When YGa2 (P6/mmm) is measured, the formation enthalpy is -204.3 kJ/mol (powder, high-temperature direct synthesis calorimetry). When hexagonal YGa2 (P6/mmm, no. 191) is calculated with PBE, the E_f is -0.7 eV per atom.

We ran PBE on trigonal CaLaAsTe (P3m1, no. 156) and found that its E_f is -1.5 eV per atom.

We ran r2SCAN on rhombohedral Mn3NiH6 (R-3m, no. 166) and found that its V/N is 7 Å^3/atom.

When monoclinic CsThBrCl4 (P21/c, no. 14) is calculated with r2SCAN+rVV10, the E_f is -2.4 eV per atom.

In experiments on GdPd3 (Pm-3m), the saturation moment per atom is 1.75 μB (cubic AuCu3 type, 1.8 K, isothermal magnetisation). When cubic GdPd3 (Pm-3m, no. 221) is calculated with PBE, the maximum local moment m_max is 6.94 μB, the saturation magnetization is 0.00 T, the absolute value of the spin polarization at EF is 0.0 % and the energy gain of the FM state over the most stable alternative spin configuration is -2 meV per magnetic atom.

We ran r2SCAN on rhombohedral RbZn3ScS5 (R3m, no. 160) and found that its high-frequency dielectric constant ε∞ (r2SCAN) is 5.35.

We ran r2SCAN on Co5O4(PO4) (I-4m2) and found that its calculated band gap is 0.0 eV.

In experiments on SrCO3 (strontianite, Pnma), the density is 3.8 g/cm³. We ran PBE on orthorhombic strontium carbonate (Ama2, no. 40) and found that its density is 3.32 g/cm³, its ΔE vs. competing phases is 53 meV/atom and its cohesive energy Ec is 6.00 eV per atom.

We ran r2SCAN+U on triclinic FeGeF6 (P-1, no. 2) and found that its V/N is 12 Å^3/atom.

In experiments on Mn3GeN (T4 tetragonal, I4/mcm), the saturation moment per atom is 0.158 μB (approximate, extrapolated to 0 K and infinite field). We ran r2SCAN on cubic Mn3GeN (Pm-3m, no. 221) and found that its maximum local moment m_max is 3.23 μB, its saturation magnetization is 0.66 T, its absolute value of the spin polarization at EF is 18 % and its energy gain of the FM state over the most stable alternative spin configuration is -192 meV per magnetic atom.

When triclinic AsClF6 (P1, no. 1) is calculated with r2SCAN+D4, the V/N is 16 Å^3/atom.

When cubic Nb2Co8Ni13B6 (Fm-3m, no. 225) is calculated with PBEsol, the density is 8.83 g/cm³ and the density of states at the Fermi level is 0.77 per eV per atom.

Measurements on HgS (phase not stated) find a density of 7.73 g/cm³ and a cohesive energy of 398.3 kJ/mol (298 K). We ran r2SCAN+rVV10 on orthorhombic mercury sulfide (Cmcm, no. 63) and found that its density is 7.47 g/cm³, its ΔE vs. competing phases is 51 meV/atom and its cohesive energy Ec is 2.10 eV per atom.

We ran r2SCAN on hexagonal Ba2Sr(O2)3 (P-62m, no. 189) and found that its E_f is -2.0 eV per atom.

When rhombohedral Mn3WO6 (R-3, no. 148) is calculated with r2SCAN+U, the calculated band gap is 2.2 eV.

When tetragonal VReBr6 (P42/m, no. 84) is calculated with a study of an altermagnet's splitting in HSE06 (with r2SCAN+U+rVV10's k-mesh correction) (remark: from a coarse k-mesh), the average altermagnetic spin splitting (HSE06) is 0.163 eV.